DFT results

orthorhombic AgMgSnSe4 (Imma) | DFT-HSE06 | computed energy band gap: 0.0 eV
Ti3O3N2 (Cmc21) | DFT-HSE06 | computed energy band gap: 3.1 eV
monoclinic Sc4BBr2Cl3 (C2/m) | DFT-HSE06 | computed energy band gap: 0.0 eV
orthorhombic KCaAsO4 (Cmcm) | DFT-HSE06 | computed energy band gap: 5.8 eV
NaHoSe2 (R-3m) | DFT-HSE06 (remark: 4f levels left out) | computed energy band gap: 2.6 eV
monoclinic CsGaS3 (P21/c) | r²SCAN+rVV10 | computed energy band gap: 2.9 eV; vs measured: band gap = 2.78 eV (powder, optical absorption edge)
La2HfIr4Ge3 (P-4m2) | DFT-r2SCAN | computed energy band gap: 0.0 eV
rhombohedral Bi2Po2S (R-3m) | DFT-HSE06 | computed energy band gap: 0.3 eV